crystal & symmetry & system & theory & remark & result & measured \\
\hline
ILiNiO$_6$ & P312 & - & LDA+U & - & atomic volume 10.5 Å3/atom & - \\
yttrium oxybromide & P4/nmm & on the lattice of SbOBr & optB88-vdW & - & CBM effective mass 0.70 m_e & - \\
FeRuSnZr & F-43m & on the lattice of ZrRuFeGe & MS2 & - & maximum site-projected spin moment 0.000 μB & - \\
orthorhombic potassium niobate & - & at 2.5 GPa & PET-OMAD-S+D3(BJ) (machine-learned potential) & - & atomic volume 12.4 Å3/atom & KNbO3 (Amm2) at ambient pressure: volume 12.94 Å³/atom (diffraction) \\
Ge$_3$Pb$_2$ & R3m & - & r2SCAN & - & atomic volume 30.0 Å3/atom & - \\
CuGa$_2$Ti & Cmcm & on the lattice of ScCuGa2 & PBEsol & - & density of states within about 0.2 eV of the Fermi energy 0.709 states/eV per atom; G$_{Hill}$ 38.00 GPa; isotropic Young's modulus in the Voigt–Reuss–Hill (VRH) scheme 99.70 GPa; Poisson's ratio (Voigt–Reuss–Hill average) 0.312; polycrystalline longitudinal elastic wave velocity v$_l$ 4.560 km s⁻¹; transverse wave speed c$_T$ in a polycrystalline solid 2.385 km s⁻¹ & - \\
MnSe & P-3m1 & -2% biaxial strain in the (0001) plane & LDA+U & - & net magnetization 0.00 Bohr magnetons per atom & - \\
B$_4$CCl$_6$O & R3m & at 1 GPa & r²SCAN+D4 & doubtful & direction-averaged hole mass m$_h$ (harmonic mean) 5.747 m_e & - \\
Mn$_2$NiSn$_3$ & Cmmm & - & PBEsol & - & E$_f$ -0.07 eV/atom & - \\
Fe$_2$Ni$_2$Pt$_3$ & Cm & - & MACE-MPA-0 (machine-learned potential) & - & atomic volume 13.5 Å3/atom & - \\
Re$_8$V & I4/mmm & - & HSE06 & - & E$_f$ 0.06 eV/atom & - \\
CdPbSn$_2$Te$_4$ & I4/mmm & - & AM05 & - & atomic volume 31.2 Å3/atom & - \\
Fe$_4$SnTi$_3$ & P4/mmm & - & SevenNet-l3i5 (machine-learned potential) & - & frequency of the lowest Γ-point optical mode (negative values denote imaginary frequencies) 76.65 cm-1 & - \\
dimanganese boride & I4/mcm & at 8 GPa & optB88-vdW & - & computed band gap E$_g$ 0.00 eV & Mn2B (phase not stated) at ambient pressure: band gap 0 eV (a metal, no gap) \\
Ca$_2$HgO$_3$ & P-3m1 & - & RPA@r²SCAN & doubtful: it includes the strain energy of another functional's geometry & E$_f$ -2.26 eV/atom & - \\
tantalum ditelluride & R3m & at 6 GPa & LDA & - & atomic volume 22.7 Å3/atom & TaTe2 (C2/m) at ambient pressure: volume 26.32 Å³/atom (diffraction) \\
MgCdCoAs2O8 & P1 & -0.8% biaxial strain in the (001) plane & PBEsol & doubtful & CBM effective mass 7.50 m_e & - \\
Cu$_4$STe$_5$Zr$_2$ & Cm & - & HSE06 & - & unit cell dimension a 20.06 Å; unit-cell parameter b 4.056 Å; c 7.304 Å; mass density 6.239 g/cm³; average nearest-neighbor distance ⟨d$_{NN}$⟩ 2.550 Å; β (conventional cell) 97.72 deg & - \\
Cl$_2$CsILi$_2$ & I-42m & - & PET-MAD-S 1.6 (machine-learned potential) & - & G$_{Hill}$ 4.20 GPa; isotropic Young's modulus in the Voigt–Reuss–Hill (VRH) scheme 11.72 GPa; elastic stiffness c11 23.88 GPa; elastic stiffness c12 14.96 GPa; elastic stiffness c13 18.11 GPa; elastic stiffness c33 18.96 GPa & - \\
NaSe$_2$Yb & P6$_3$/mmc & - & HSE06 & 4f levels left out & computed band gap E$_g$ 2.73 eV & NaSe2Yb (R-3m): band gap 1.9 eV (optical absorption) \\
As$_2$CoMg$_2$O$_8$ & P-1 & - & PET-OMat-S (machine-learned potential) & - & G$_{Hill}$ 36.16 GPa; isotropic Young's modulus in the Voigt–Reuss–Hill (VRH) scheme 92.35 GPa; Poisson's ratio (Voigt–Reuss–Hill average) 0.277; polycrystalline longitudinal elastic wave velocity v$_l$ 5.502 km s⁻¹; transverse wave speed c$_T$ in a polycrystalline solid 3.056 km s⁻¹; θ$_D$ from elastic constants 434.2 K & - \\
LiLa2AuO2S2 & P-4m2 & - & PBEsol & - & E$_f$ -2.27 eV/atom & - \\
CoCu$_3$Sc$_4$ & P4/mmm & - & vdW-DF-cx & - & E$_f$ -0.30 eV/atom & - \\
InAlGe2O7 & C2/m & - & MACE-MPA-0 (machine-learned potential) & - & E$_f$ -2.09 eV/atom & - \\
Hf$_2$Rh$_3$RuZr$_2$ & Pm & Amm2 order with 40% unlike pairs & HISS & - & computed band gap E$_g$ 0.00 eV & - \\
Co$_4$Pd$_4$Pt$_5$ & I4/m & - & vdW-DF-cx+SOC & - & net magnetization 0.80 Bohr magnetons per atom & - \\
As$_3$Ga$_5$NP & P1 & Cm order with 37% unlike pairs & r2SCAN & - & atomic volume 19.5 Å3/atom & - \\
cinnabar-type mercury selenide & - & - & r²SCAN+rVV10 & - & median energy of optical excitations 3.695 eV & - \\
CoNi3 & I4/mmm & - & SevenNet-l3i5 (machine-learned potential) & - & E$_f$ 0.00 eV/atom & - \\
Pb$_4$SbAsBr$_2$ & I$\bar{4}$m2, no. 119 & biaxial ε$_∥$ = +3%, (001) plane & PET-OMAD-S (machine-learned potential) & - & strain-induced change in total energy 15.32 meV/atom; mean in-plane stress σ$_∥$ (positive = tensile) 2.449 GPa & - \\
In$_3$N$_7$Sc$_4$ & I4/mmm & I4/mmm order with 19% unlike pairs & PBEsol & - & relative energy vs. I4mm ordering -18.59 meV/atom & - \\
PSi$_3$Ta$_4$ & R-3m & - & PBEsol & - & E$_f$ -0.21 eV/atom & - \\